DFT-r2SCAN gives triclinic Li2Ca6YMg2Co4MnSi8O32 (P1) (remark: the magnetic order is undecided) a maximum local magnetic moment of 3.59 Bohr magnetons, a saturation magnetization of 0.14 T and a lowest energy among non-FM spin configurations, referenced to FM of -7 meV per magnetic atom. DFT-r2SCAN predicts that cubic Co4Ge (P213) has a maximum local magnetic moment of 1.93 Bohr magnetons, a saturation magnetization of 1.38 T, an abs((N_↑ − N_↓)/(N_↑ + N_↓)) at EF of 63 % and a lowest energy among non-FM spin configurations, referenced to FM of 111 meV per magnetic atom. DFT-r2SCAN gives tetragonal MnSn2 (I4/mcm) a maximum local magnetic moment of 3.58 Bohr magnetons, a saturation magnetization of 0.00 T, an abs((N_↑ − N_↓)/(N_↑ + N_↓)) at EF of 0.00 % and a lowest energy among non-FM spin configurations, referenced to FM of -78 meV per magnetic atom. Measurements on it find an ordered moment of 2.36 μB (CuAl2 (C16) type, for Mn, 77 K, neutron diffraction). DFT-r2SCAN predicts that orthorhombic Gd2Si2O7 (Pnma) (remark: the magnetic order is undecided) has a maximum local magnetic moment of 6.85 Bohr magnetons, a saturation magnetization of 0.00 T and a lowest energy among non-FM spin configurations, referenced to FM of -1 meV per magnetic atom. r2SCAN+rVV10 gives LiPr2BN2Te2 (C2) (remark: 4f moments left out; the magnetic order is undecided) a maximum local magnetic moment of 0.10 Bohr magnetons, a saturation magnetization of 0.02 T and an abs((N_↑ − N_↓)/(N_↑ + N_↓)) at EF of 43 %. r2SCAN+U predicts that Magnéli phase Ti6O11 has a maximum local magnetic moment of 0.58 Bohr magnetons, a saturation magnetization of 0.00 T and a lowest energy among non-FM spin configurations, referenced to FM of -3 meV per magnetic atom. DFT-r2SCAN predicts that C15 ZrFe2 (Fd-3m) has a maximum local magnetic moment of 2.51 Bohr magnetons, a saturation magnetization of 0.93 T, an abs((N_↑ − N_↓)/(N_↑ + N_↓)) at EF of 11 % and a lowest energy among non-FM spin configurations, referenced to FM of 151 meV per magnetic atom. As measured, it has an ordered moment of 2.11 μB (single crystal, for Fe, 4.2 K, polarized and unpolarized neutron diffraction) and a net moment of 1.05 μB/atom (at 4.2 K). DFT-PBEsol gives RbSc15O4 (P-6m2) (remark: the magnetic order is undecided) a maximum local magnetic moment of 0.24 Bohr magnetons, a saturation magnetization of 0.04 T and an abs((N_↑ − N_↓)/(N_↑ + N_↓)) at EF of 2 %. r2SCAN+U gives monoclinic CaMnP4O12 (C2/c) a maximum local magnetic moment of 4.25 Bohr magnetons, a saturation magnetization of 0.00 T and a lowest energy among non-FM spin configurations, referenced to FM of -2 meV per magnetic atom. DFT-r2SCAN gives tetragonal NaGdZn6Ni8(CN)32 (I-4) (remark: the magnetic order is undecided) a maximum local magnetic moment of 6.86 Bohr magnetons, a saturation magnetization of 0.05 T and a lowest energy among non-FM spin configurations, referenced to FM of 0.0 meV per magnetic atom. DFT-r2SCAN gives rhombohedral Na3MnCr3S8 (R-3m) (remark: the magnetic order is undecided) a maximum local magnetic moment of 3.20 Bohr magnetons, a saturation magnetization of 0.50 T and a lowest energy among non-FM spin configurations, referenced to FM of 0.0 meV per magnetic atom. DFT-r2SCAN predicts that Sr8CuCoFe6O24 (Pm-3m) has a maximum local magnetic moment of 2.88 Bohr magnetons, a saturation magnetization of 0.62 T, an abs((N_↑ − N_↓)/(N_↑ + N_↓)) at EF of 34 % and a lowest energy among non-FM spin configurations, referenced to FM of 6 meV per magnetic atom. DFT-r2SCAN gives LuNi3 (Pm-3m) a maximum local magnetic moment of 0.27 Bohr magnetons, a saturation magnetization of 0.13 T, an abs((N_↑ − N_↓)/(N_↑ + N_↓)) at EF of 81 % and a lowest energy among non-FM spin configurations, referenced to FM of 18 meV per magnetic atom. r2SCAN+U+rVV10 gives hexagonal CaNi3O6 (P63/m) a maximum local magnetic moment of 1.67 Bohr magnetons, a saturation magnetization of 0.00 T and a lowest energy among non-FM spin configurations, referenced to FM of -4 meV per magnetic atom. r2SCAN+rVV10 gives cubic Sr3IrO6 (Ia-3) a maximum local magnetic moment of 1.18 Bohr magnetons, a saturation magnetization of 0.00 T and a lowest energy among non-FM spin configurations, referenced to FM of -32 meV per magnetic atom. r2SCAN0 gives pyrite-type PdF2 a maximum local magnetic moment of 1.50 Bohr magnetons, a saturation magnetization of 0.00 T and a lowest energy among non-FM spin configurations, referenced to FM of -34 meV per magnetic atom. r2SCAN+rVV10 predicts that Nb5MoSb4Te10 (Fmm2) (remark: the magnetic order is undecided) has a maximum local magnetic moment of 0.69 Bohr magnetons, a saturation magnetization of 0.02 T, an abs((N_↑ − N_↓)/(N_↑ + N_↓)) at EF of 70 % and a lowest energy among non-FM spin configurations, referenced to FM of 2 meV per magnetic atom. DFT-r2SCAN predicts that monoclinic KGdCu8Mg2Si4Te4Se12 (Pm) (remark: the magnetic order is undecided) has a maximum local magnetic moment of 6.99 Bohr magnetons, a saturation magnetization of 0.11 T and a lowest energy among non-FM spin configurations, referenced to FM of -1 meV per magnetic atom. DFT-r2SCAN predicts that tetragonal Cr46Rh7Al6 (I4/mmm) (remark: the magnetic order is undecided) has a maximum local magnetic moment of 2.61 Bohr magnetons, a saturation magnetization of 0.08 T and an abs((N_↑ − N_↓)/(N_↑ + N_↓)) at EF of 9 %. r2SCAN+U predicts that rhombohedral AcFeO3 (R-3c) has a maximum local magnetic moment of 3.92 Bohr magnetons, a saturation magnetization of 0.00 T and a lowest energy among non-FM spin configurations, referenced to FM of -272 meV per magnetic atom. DFT-r2SCAN predicts that cubic Mn31OsN32 (Pm-3m) has a maximum local magnetic moment of 3.55 Bohr magnetons, a saturation magnetization of 0.03 T, an abs((N_↑ − N_↓)/(N_↑ + N_↓)) at EF of 10 % and a lowest energy among non-FM spin configurations, referenced to FM of -115 meV per magnetic atom. DFT-r2SCAN predicts that monoclinic Co3Ir7 (C2/m) has a maximum local magnetic moment of 1.97 Bohr magnetons, a saturation magnetization of 0.00 T, an abs((N_↑ − N_↓)/(N_↑ + N_↓)) at EF of 0.00 % and a lowest energy among non-FM spin configurations, referenced to FM of -44 meV per magnetic atom. DFT-r2SCAN predicts that triclinic Tl4In2Cr3HfTi2Se16 (P-1) (remark: the magnetic order is undecided) has a maximum local magnetic moment of 2.93 Bohr magnetons, a saturation magnetization of 0.04 T, an abs((N_↑ − N_↓)/(N_↑ + N_↓)) at EF of 17 % and a lowest energy among non-FM spin configurations, referenced to FM of -5 meV per magnetic atom. DFT-r2SCAN gives monoclinic Cr3Te4 a maximum local magnetic moment of 3.57 Bohr magnetons, a saturation magnetization of 0.66 T, an abs((N_↑ − N_↓)/(N_↑ + N_↓)) at EF of 99 % and a lowest energy among non-FM spin configurations, referenced to FM of 30 meV per magnetic atom. In experiments on it, the ordered moment is 2.68 μB (monoclinic, single crystal, for Cr, 3 K, field-dependent magnetization M(H)) and the saturation moment per atom is 0.857 μB (approximate, printed per Cr atom). DFT-r2SCAN gives cubic Ra2CeOsO6 (Fm-3m) a maximum local magnetic moment of 0.99 Bohr magnetons, a saturation magnetization of 0.00 T and a lowest energy among non-FM spin configurations, referenced to FM of -18 meV per magnetic atom. DFT-r2SCAN predicts that orthorhombic La2CoRu (Amm2) has a maximum local magnetic moment of 1.59 Bohr magnetons, a saturation magnetization of 0.00 T, an abs((N_↑ − N_↓)/(N_↑ + N_↓)) at EF of 0.00 % and a lowest energy among non-FM spin configurations, referenced to FM of -6 meV per magnetic atom. DFT-r2SCAN gives UCo15Ga16 (Fm-3m) (remark: the magnetic order is undecided) a maximum local magnetic moment of 1.63 Bohr magnetons, a saturation magnetization of 0.26 T and an abs((N_↑ − N_↓)/(N_↑ + N_↓)) at EF of 28 %. DFT-r2SCAN gives trigonal Y8Ir (P-3m1) (remark: the magnetic order is undecided) a maximum local magnetic moment of 0.34 Bohr magnetons, a saturation magnetization of 0.00 T, an abs((N_↑ − N_↓)/(N_↑ + N_↓)) at EF of 0.00 % and a lowest energy among non-FM spin configurations, referenced to FM of -3 meV per magnetic atom. DFT-r2SCAN predicts that tetragonal CaPr2Y2Pt2Bi (I-42m) (remark: 4f moments left out) has a maximum local magnetic moment of 0.02 Bohr magnetons, a saturation magnetization of 0.01 T and an abs((N_↑ − N_↓)/(N_↑ + N_↓)) at EF of 5 %. DFT-r2SCAN predicts that tetragonal Nb4MoGe5Sb5 (P4/nmm) has a maximum local magnetic moment of 0.48 Bohr magnetons, a saturation magnetization of 0.00 T, an abs((N_↑ − N_↓)/(N_↑ + N_↓)) at EF of 0.00 % and a lowest energy among non-FM spin configurations, referenced to FM of -6 meV per magnetic atom. r2SCAN+rVV10 predicts that NaSn30MoSe32 (Cm) (remark: the magnetic order is undecided) has a maximum local magnetic moment of 1.98 Bohr magnetons, a saturation magnetization of 0.02 T and a lowest energy among non-FM spin configurations, referenced to FM of 0.0 meV per magnetic atom. DFT-r2SCAN gives trigonal YTh5 (P-3m1) (remark: the magnetic order is undecided) a maximum local magnetic moment of 0.07 Bohr magnetons, a saturation magnetization of 0.00 T, an abs((N_↑ − N_↓)/(N_↑ + N_↓)) at EF of 0.00 % and a lowest energy among non-FM spin configurations, referenced to FM of 2 meV per magnetic atom.